DFT results

Compound & Space group & System & experimental value & Theory & Volume [Å³ per atom] \\
\hline
trigonal BaSi2 & P-3m1 & -1% uniaxial strain along [1-100] & unstrained BaSi2 (P-3m1): volume = 25.20 Å³/atom (diffraction) & CHGNet 0.3.0 (machine-learned potential) & 25.8 \\